Calculated properties

formula & space group & system & theory & remark & result & lab value \\
\hline
Ti3Bi2 & R-3m, no. 166 & - & PET-OMat-S (machine-learned potential) & - & B0 76 GPa & - \\
Cu2HgSnS4 & I-42m, no. 121 & -1% uniaxial strain along [110] & PET-OMat-S (machine-learned potential) & without LO-TO splitting & highest phonon wavenumber at q = 0 (without LO–TO splitting) 321 1/cm & - \\
Nb4Co4Ga2BiSb & I-4, no. 82 & - & DFT-HSE06 & - & lowest zone-centre optic mode frequency (negative when imaginary) 94.87 1/cm & - \\
HfTiPd2W2 & Imm2, no. 44 & +2.25% uniaxial strain along [010], other dimensions held & DFT-r2SCAN & without LO-TO splitting & highest phonon wavenumber at q = 0 (without LO–TO splitting) 272 1/cm & - \\
Ba2La2O2SeS2 & C2/m & - & TM & - & cell volume per atom 26 Å3/atom & - \\
SnSb2Te4 & R-3m, no. 166 & -1.2% biaxial strain in the (0001) plane & BEEF-vdW & - & lowest zone-centre optic mode frequency (negative when imaginary) 30.34 1/cm & - \\
Ag2Ga2S3Te & C2 & -1.5% biaxial strain in the (001) plane & GLLB-SC & - & calculated Eg 1.9 eV & - \\
Ta2O5 & Cmmm & started as Cmmm & DFT-PBEsol & - & formation enthalpy -2.9 eV/atom & Ta2O5 (phase not stated): formation enthalpy -2100 kJ/mol (298 K) \\
Mn2SnSe4 & Cmmm, no. 65 & - & DFT (LDA) & - & total magnetic moment per atom 0.0 μ_B/atom & - \\
WCl6 & R-3 & at 8 GPa & r²SCAN+D3(BJ) & - & cell volume per atom 20 Å3/atom & WCl6 (R-3) at ambient pressure: volume 25.50 Å³/atom (diffraction) \\
FeB-type TiSi & Pnma, no. 62 & - & TM & - & cell volume per atom 15 Å3/atom & - \\
TiCl4 & I-42m, no. 121 & - & vdW-DF-cx & without LO-TO splitting & highest phonon wavenumber at q = 0 (without LO–TO splitting) 484 1/cm & - \\